Q: What does PBE+D3(BJ) give for MnPbF6 (P4/mmm)?
A: The density of electronic states g(E) within roughly 0.2 eV on either side of the Fermi level is 0.174 states/eV per atom, the degree of spin polarisation around E_F is 40.41 % and the highest spin moment of any atom is 3.635 Bohr magnetons.

Task: estimate the DFT (PBEsol) result for Pt3Ni3P2 (P-4m2, #115).
Answer: cell volume per atom 12.7 Å³/atom

Q: What does r2SCAN meta-GGA give for ordered W0.75Mo0.25O3 (Cm, #8) (pressurized to 7.5 GPa)?
A: The ρ is 6.458 g/cc and the volumetric change is -3.955 %.

Task: estimate the r2SCAN meta-GGA result for AuFeF4 (I4/mcm, #140).
Answer: highest spin moment of any atom 4.230 Bohr magnetons

Q: What does r2SCAN meta-GGA give for Mg3CdZn2O6 (P3m1, #156)?
A: The conduction-band effective mass is 0.33 m_0.

Q: What does HSE06@PBE give for a 2D form of W2MoTe6?
A: The calculated bandgap is 1.65 eV.

Q: What does r2SCAN meta-GGA give for LaLuCO (R3m, #160) (uniaxial strain ∥ [0001]: -1.5%)?
A: The cell volume per atom is 16.4 Å³/atom.

Task: estimate the HSE06 hybrid DFT result for a 2D form of ordered CdSe0.5Te0.5 (remark: doubtful: the step to a band edge, which was taken from another method's bands, may not hold here).
Answer: calculated bandgap 0.41 eV

Q: What does SevenNet-0 (machine-learned potential) give for Cd4As2S (P3m1, #156)?
A: The Hill shear modulus is 10.41 GPa, the VRH Young's modulus is 27.91 GPa, the second-order elastic constant C11 is 43.09 GPa, the second-order elastic constant C12 is 25.14 GPa, the second-order elastic constant C13 is 14.23 GPa and the second-order elastic constant C33 is 70.43 GPa.

Task: estimate the GFN1-xTB (tight binding) result for hexagonal gallium nitride (-1% (0001) biaxial strain) (remark: without LO-TO splitting).
Answer: highest optical phonon frequency at Γ 465 cm⁻¹
Measurements on unstrained GaN (P63mc) find a highest zone-centre phonon of 692 cm⁻¹ (300 K, inelastic x-ray scattering).

Task: estimate the DFT (PBEsol) result for SnSi2O6 (C2, #5) (uniaxial strain ∥ [100]: -1.5%).
Answer: unit-cell parameter a 9.063 Å, length of lattice vector b 4.878 Å, c-axis lattice parameter 5.709 Å, ρ 3.565 g/cc, mean nearest-neighbour (NN) spacing 1.661 Å and smallest first-neighbour distance of oxygen 1.622 Å

Task: estimate the DFT (PBEsol) result for L10 CoNi (pressurized to 15 GPa).
Answer: density of electronic states g(E) within roughly 0.2 eV on either side of the Fermi level 1.014 states/eV per atom, mean Fermi velocity ⟨v_F⟩ 3.623 10⁵ m/s, degree of spin polarisation around E_F -72.28 % and highest spin moment of any atom 1.682 Bohr magnetons
Experimentally, CoNi (Fm-3m) at ambient pressure has an ordered moment of 1.8 μB (for Co, neutron diffraction).

Q: What does r2SCAN meta-GGA give for ordered W0.5Mo0.5O3 (Imma, #74) (pressurized to 4.5 GPa)?
A: The unit-cell parameter a is 7.447 Å, the length of lattice vector b is 7.448 Å, the c-axis lattice parameter is 7.881 Å, the ρ is 5.710 g/cc and the mean nearest-neighbour (NN) spacing is 1.807 Å.

Task: estimate the SevenNet-l3i5 (machine-learned potential) result for Cu2AlGaO4 (P-31m, #162).
Answer: cell volume per atom 10.8 Å³/atom

Q: What does DFT (PBE) give for theta-alumina (+1% strain along the [010] axis, no transverse cell relaxation)?
A: The calculated direct band gap is 4.621 eV.
When unstrained Al2O3 (R-3c) is measured, the band gap is 8.8 eV.

Q: What does PBE+D3(BJ) give for GaBNP (P-6m2, #187) (-0.5% (0001) biaxial strain)?
A: The calculated bandgap is 0.82 eV.

Task: estimate the r2SCAN meta-GGA result for FePt (iron platinum) (Pm-3m, #221) (remark: not the ground state).
Answer: net magnetic moment μ 1.80 Bohr magnetons per atom
In experiments on FePt (P4/mmm), the net moment is 1.7 μB/atom.

Q: What does GW (G₀W₀@PBE) give for Sc2Ge2O5 (P-3m1, #164)?
A: The calculated bandgap is 1.43 eV.

Task: estimate the DFT (PBEsol) result for PdPtGeSi (Pm, #6) (+1% (001) biaxial strain).
Answer: density of electronic states g(E) within roughly 0.2 eV on either side of the Fermi level 0.246 states/eV per atom, elastic strain energy 1.886 meV atom⁻¹ and direction-averaged in-plane stress σ_ip (positive for tension) 2.158 GPa

Task: estimate the r2SCAN meta-GGA result for anatase-type zirconia (remark: doubtful: it includes the strain energy of another functional's geometry).
Answer: energy relative to the fluorite phase -7.60 meV atom⁻¹

Task: estimate the DFT (PBE) result for Ru3RhCo2Al6 (Cm, #8) ((001) plane strained biaxially by -3.6%, remaining dimensions unchanged) (remark: doubtful).
Answer: density of electronic states g(E) within roughly 0.4 eV on either side of the Fermi level 0.438 states/eV per atom

Task: estimate the DFT (PBE) result for ordered HfS0.5Se1.5 (C2, #5).
Answer: harmonic mean of the directional hole effective masses 2.018 m_0

Q: What does PET-MAD-S 1.6 (machine-learned potential) give for a 2D form of GaTe (gallium telluride)?
A: The min. optical phonon freq. at Γ (imag. as negative) is 44.73 cm⁻¹.

Task: estimate the DFT (PBEsol) result for RhAgCu (P3m1).
Answer: ρ 10.94 g/cc, mean nearest-neighbour (NN) spacing 2.613 Å, unit-cell parameter a 2.701 Å, c-axis lattice parameter 6.592 Å and mean Rh-site bond distance (CN = 12) 2.701 Å

Q: What does r2SCAN meta-GGA give for Cd2CrMnO5 (Ima2, #46)?
A: The highest spin moment of any atom is 4.000 Bohr magnetons.

Task: estimate the DFT (PBEsol) result for TiWN2 (P-3m1, #164) (pressurized to 15 GPa).
Answer: density of electronic states g(E) within roughly 0.2 eV on either side of the Fermi level 0.200 states/eV per atom

Task: estimate the EAM (force field) result for NiCu7 (C2/m, #12) (-1.2% (001) biaxial strain).
Answer: elastic strain energy 3.132 meV atom⁻¹ and direction-averaged in-plane stress σ_ip (positive for tension) -3.687 GPa

Task: estimate the PBE0@PBE result for BN (boron nitride) (P6_3/mmc, #194) (starting prototype: NiAs).
Answer: calculated direct band gap 7.253 eV
When BN (hexagonal (layered), P63/mmc) is measured, the smallest direct gap is 6.42 eV (film, 300 K, photocurrent excitation spectroscopy).

Q: What does rSCAN give for LaScO3 (lanthanum scandate) (P3m1, #156)?
A: The calculated bandgap is 3.87 eV.
Experimentally, LaScO3 (Pnma) has a band gap of 6.0 eV (onset of optical conductivity).

Q: What does r2SCAN meta-GGA give for AgAl (P-6m2, #187)?
A: The cell volume per atom is 16.4 Å³/atom.
In the lab, AgAl (R-3m) shows a volume of 17.18 Å³/atom (diffraction).

Q: What does AM05 give for ordered Sn0.1Si0.4Ge0.5 (I-4, #82)?
A: The harmonic mean of the directional hole effective masses is 0.126 m_0.

Q: What does r2SCAN meta-GGA give for ordered Ge0.5Si0.5O2 (P-6m2, #187)?
A: The unit-cell parameter a is 5.415 Å, the c-axis lattice parameter is 8.838 Å, the ρ is 2.438 g/cc, the mean nearest-neighbour (NN) spacing is 1.630 Å, the smallest first-neighbour distance of germanium is 1.712 Å and the longest Ge bond length in the first coordination shell is 1.713 Å.